Calculated properties

According to GGA-PBEsol, ordered Ta0.5Nb2.5Si in P-4m2, #115 has a volume of 16 Å³/atom.

According to r2SCAN meta-GGA, HfTeH2 in Pmn2_1, #31 has a lowest optical phonon at the zone centre (negative if imaginary) of 46.85 cm⁻¹.

At the r2SCAN+rVV10 level, CoNi8 in I4/mmm shows a density of states within about 0.2 eV of the Fermi level of 0.968 states/eV per atom, a spin polarisation near the Fermi level of -71.77 % and a largest spin moment on one atom of 2.051 μB.

According to GGA-PBEsol, VMoN in P31m, #157 has a volume of 11 Å³/atom.

At the GGA-PBEsol level, Ca2Rh6GaSnGe2 in P-6m2 shows a volume of 18 Å³/atom.

According to PET-OMat-S+D3(BJ) (machine-learned potential), ordered InAs0.875Sb0.125 in P-4m2, #115 has a shear modulus (Hill average) of 24.29 GPa, a Young's modulus (Hill average) of 62.96 GPa, an elastic constant C11 of 89.75 GPa, an elastic constant C12 of 23.80 GPa, an elastic constant C13 of 40.96 GPa and an elastic constant C33 of 71.64 GPa.

At the PET-OMat-S (machine-learned potential) level, Cu2HgGeSTe2Se in Cm, #8 (remark: without LO-TO splitting) shows a highest zone-center phonon frequency of 295 cm-1.

At the PET-OMAD-S (machine-learned potential) level, RbCl2 in C2/m, #12 (remark: without LO-TO splitting) shows a highest zone-center phonon frequency of 371 cm-1.

At the GGA-PBEsol level, ordered In0.5Al0.5 in Pmmn, #59 shows a density of states within about 0.2 eV of the Fermi level of 0.416 states/eV per atom, a mean Fermi velocity of 11.07 10⁵ m/s, a Drude plasma energy (mean over directions) of 10.57 eV and a resistivity times mean free path, ρλ (mean over directions) of 6.494 10⁻¹⁶ Ω m².

At the GGA-PBEsol level, CsK2Br3 in Immm, #71 shows a shear modulus (Hill average) of 6.86 GPa, a Young's modulus (Hill average) of 17.69 GPa, an energy relative to the P-3m1 structure of 7.94 meV/atom, a Poisson's ratio (Hill average) of 0.289 and a longitudinal speed of sound in a polycrystal of 2.693 km/s.

When Li2O (Fm-3m) is measured, the static permittivity is 8.06 (by infrared reflectivity, on a single crystal). According to r2SCAN+D3(BJ)-ATM, Li2O in P4_2/mnm, #136 has a static dielectric constant of 7.

According to GGA-PBEsol, AlVO4 in C2/m has a bulk modulus of 171 GPa.

According to MACE-MPA-0+D3(BJ) (machine-learned potential), AgInSTe in I2_12_12_1, #24 (remark: without LO-TO splitting) has a highest zone-center phonon frequency of 279 cm-1.

According to B1WC, KRbLi2ZrTe4 in P2, #3 (remark: doubtful: it includes the strain energy of another functional's geometry) has an energy of mixing from Rb2Li2ZrTe4 and K2Li2ZrTe4 in the C222 structure of 0.276 meV/atom.

According to r2SCAN meta-GGA, chalcopyrite AgGaS2 in I-42d has a lowest optical phonon at the zone centre (negative if imaginary) of 34.46 cm⁻¹.

At the GFN1-xTB (tight binding) level, 3R-NbSe2 in R3m (-0.5% biaxial strain in the (0001) plane) (remark: doubtful: it relaxed to a cell whose proportions differ from the given one's by over 8%; without LO-TO splitting) shows a highest zone-center phonon frequency of 269 cm-1.